With DFT-PBE, we obtain for ZnMn2O4 (space group I41/amd) a net magnetic moment μ of 0.00 μB/atom. Calculations on Ga3NP2 (space group P3m1) with PET-MAD-S 1.6 (machine-learned potential) yield a cell volume per atom of 17.1 Å^3/atom. With DFT-r2SCAN, we obtain for ScLuIn$_2$O$_6$ (space group No. 121) a mass density of 7.059 g/cc, a mean nearest-neighbor separation of 2.120 Å, a cell length a of 5.707 Å, a lattice parameter c of 7.881 Å and an average distance from the In site to its 6 nearest neighbors of 2.102 Å. Calculations on VHfCN (space group R3m) (on the lattice of TiHfCN) with rev-vdW-DF2 yield an electronic DOS in a window of about ±0.2 eV centered on the Fermi energy of 0.505 states/eV per atom and an average Fermi velocity of 3.618 10⁵ m/s. With DFT (LDA), we obtain for C15 CaAl$_2$ an electronic DOS in a window of about ±0.2 eV centered on the Fermi energy of 0.482 states/eV per atom. Calculations on Hf$_3$TiW$_8$ (space group No. 160) (+1.6% uniaxial strain along [0001], other dimensions held) with DFT-PBEsol yield a computed energy band gap of 0.00 eV. Calculations on MnTe (manganese telluride) (space group No. 225) (no spin) with TPSS (remark: doubtful: it includes the strain energy of another functional's geometry) yield an energy difference ΔE with respect to the ferromagnetically initialised state of 1550 meV per Mn atom. With PET-OMat-S (machine-learned potential), we obtain for Ba$_2$ZrTiSe$_6$ (space group No. 25) (at 3 GPa) a cell volume per atom of 26.7 Å^3/atom. With DFT-PBE, we obtain for stishovite (silica) (remark: doubtful) a K$_0$ of 271 GPa. As measured, it has a bulk modulus of 306 GPa (stishovite, 300 K). With DFT-r2SCAN, we obtain for ZrSn$_2$SiO$_8$ (space group No. 156) a harmonic average of the effective mass of holes over crystal directions of 3.443 m₀. Calculations on CsGdMo2O8 (space group Pccm) with PBE+U yield a cell volume per atom of 17.2 Å^3/atom. When CsGdMo2O8 (P2/c) is measured, the volume is 16.25 Å³/atom (300 K, diffraction). With RPBE, we obtain for NiAl$_2$ (space group No. 71) (-0.8% biaxial strain in the (001) plane) a cell volume per atom of 13.7 Å^3/atom. Calculations on ZrTa$_2$TiSi$_4$ (space group No. 47) with PET-OMat-S (machine-learned potential) (remark: without LO-TO splitting) yield a maximum zone-center phonon frequency (no LO-TO splitting) of 392 cm⁻¹. With HSE06@PBE, we obtain for Y4S5O (space group Cm) (on the lattice of La4S5O) a computed energy band gap of 3.27 eV. With DFT-PBE, we obtain for Rb$_2$MoO$_4$ (rubidium molybdate) (space group No. 12) (+2.25% uniaxial strain along [100]) a harmonic average of the effective mass of holes over crystal directions of 4.322 m₀ and a uniaxial stress σ (positive in tension) of 0.621 GPa. Calculations on In$_2$GaP$_3$ (space group No. 156) (+0.75% uniaxial strain along [0001]) with DFT-PBEsol yield a cell length a of 4.046 Å, a lattice parameter c of 10.04 Å, a mass density of 4.579 g/cc, a mean nearest-neighbor separation of 2.451 Å, a min. P–1NN distance of 2.360 Å and a longest center-to-vertex distance in the P coordination polyhedron of 2.557 Å. Calculations on ScInAlN3 (space group I4mm) (+1.5% biaxial strain in the (001) plane, other dimensions held) with DFT-PBE yield a computed energy band gap of 0.95 eV. Calculations on Zr2SeTe3 (space group P3m1) (+0.5% biaxial strain in the (0001) plane) with DFT (LDA) yield an energy relative to the unstrained structure of 0.548 meV per atom and a mean in-plane stress (negative in compression) of 0.608 GPa. With DFT-PBEsol, we obtain for SiSn (space group No. 119) a cell volume per atom of 21.0 Å^3/atom. Calculations on Sr2ZrTiO6 (space group P4/mmm) with DFT-HSE06 yield a computed energy band gap of 3.87 eV. With DFT-PBE, we obtain for cubic perovskite calcium titanate a cell volume per atom of 11.7 Å^3/atom. As measured, CaTiO3 (Pnma) has a volume of 11.18 Å³/atom (diffraction). With DFT-PBE, we obtain for RhCuAl (space group Fmmm) (remark: doubtful) a cell length a of 4.908 Å. Calculations on NaLi2H3 (space group P-3m1) (+2% uniaxial strain along [11-20], other dimensions held) with GLLB-SC yield a computed energy band gap of 7.51 eV. Calculations on NiAs-type nickel(II) telluride with PET-OMat-S (machine-learned potential) yield a formation energy from the elements of -0.19 eV/atom. In experiments on NiTe (P63/mmc), the formation enthalpy is -8.52 kcal/mol (NiAs type, 298 K). With GFN1-xTB (tight binding), we obtain for InGaAlP$_3$ (space group No. 156) (+4.5% shear strain between [0001] and [11-20]) an energy relative to the unstrained structure of 4.188 meV per atom and a stress in shear of 1.291 GPa. Calculations on CdCo$_2$SnO$_6$ (space group No. 146) with DFT-PBEsol (remark: doubtful) yield a computed energy band gap of 0.63 eV. Calculations on YSc$_2$In$_2$N$_5$ (space group No. 166) (-0.5% biaxial strain in the (0001) plane) with DFT-PBE yield a cell volume per atom of 12.7 Å^3/atom. Calculations on TaW (space group No. 65) (-4.5% uniaxial strain along [010], other dimensions held) with DFT-r2SCAN yield an electronic DOS in a window of about ±0.2 eV centered on the Fermi energy of 0.690 states/eV per atom, an average Fermi velocity of 6.839 10⁵ m/s, an energy relative to the unstrained structure of 38.31 meV per atom and a uniaxial stress σ (positive in tension) of -17.25 GPa. Calculations on SiGeO4 (space group Cmmm) with PBEsol+U yield a Hill shear modulus of 165.7 GPa and an E$_{VRH}$ of 412.4 GPa. With rev-vdW-DF2, we obtain for Sn2Ge2SeTe3 (space group Pm) a cell volume per atom of 29.1 Å^3/atom. Calculations on MgZnO$_2$ (space group No. 8) (at 6 GPa) with DFT-r2SCAN yield a cell volume per atom of 11.4 Å^3/atom. With DFT-r2SCAN, we obtain for CaCdZn10 (space group P6/mmm) (+2.4% uniaxial strain along [11-20]) (remark: doubtful) an energy relative to the unstrained structure of -0.570 meV per atom.